{"compound": "dihafnium nitride", "space_group": "P42/mnm", "system": "ε_biax = +2% in the (001) plane", "method": "PET-OMat-S (machine-learned potential)", "V/N [A^3/atom]": 16.0}
{"compound": "sinoite (disilicon dinitride oxide)", "expt.": "volume = 11.76 Å³/atom (diffraction)", "method": "PET-OMat-S+D3(BJ) (machine-learned potential)", "V/N [A^3/atom]": 11.9}
{"compound": "MoRhIr2", "space_group": "P3m1", "method": "DFT (PBEsol)", "V/N [A^3/atom]": 14.2}
{"compound": "InLi2As", "space_group": "P63/mmc", "system": "at 2 GPa", "method": "DFT (PBEsol)", "V/N [A^3/atom]": 20.4}